crystal & space group & system & theory & result & lab value \\
\hline
NiTeO3 (nickel tellurite) & Pnma, no. 62 & - & r²SCAN & largest local spin magnetic moment μ_spin 1.650 μ_B & ordered moment 1.88 μB (for Ni, along b, 2.5 K, neutron powder diffraction) \\
VHfSe4 & P2/m, no. 10 & +1.5% biaxial strain in the (100) plane, other dimensions held & PBE+D3(BJ) & largest local spin magnetic moment μ_spin 1.267 μ_B; strain-induced change in total energy 3.965 meV atom⁻¹; mean biaxial stress (tension positive) 1.983 GPa & - \\
ilmenite-type MnGeO3 & R-3 & +1.6% biaxial strain in the (0001) plane & GGA-PBE & largest local spin magnetic moment μ_spin 4.772 μ_B & unstrained MnGeO3 (R-3): ordered moment 4.6 μB (for Mn, 4.2 K, time-of-flight neutron powder diffraction) \\
CoCl2 (cobalt chloride) & - & nanosheet, +0.5% uniaxial strain in its plane, at right angles to a shortest lattice vector & r²SCAN & largest local spin magnetic moment μ_spin 2.633 μ_B & - \\
Pb2FeNbO6 & Pmm2 & spins alternating (100) planes & B3LYP & largest local spin magnetic moment μ_spin 4.062 μ_B & PbFe0.5Nb0.5O3 (alloy, rhombohedral perovskite, R3): ordered moment 0.8 μB (polycrystal, for Fe, 77 K, neutron diffraction) \\
BiMnSbTe4 & - & nanosheet, +3.6% biaxial strain in its plane & HSE & largest local spin magnetic moment μ_spin 4.481 μ_B & - \\
Fe7CoPdNi5 & P4mm & - & GGA-PBEsol & largest local spin magnetic moment μ_spin 2.656 μ_B & - \\
ScCrFeCoO6 & R3 & +2.25% shear strain between [1-100] and [0001] & GGA-PBEsol & largest local spin magnetic moment μ_spin 3.631 μ_B; strain-induced change in total energy 1.565 meV atom⁻¹; τ 2.298 GPa & - \\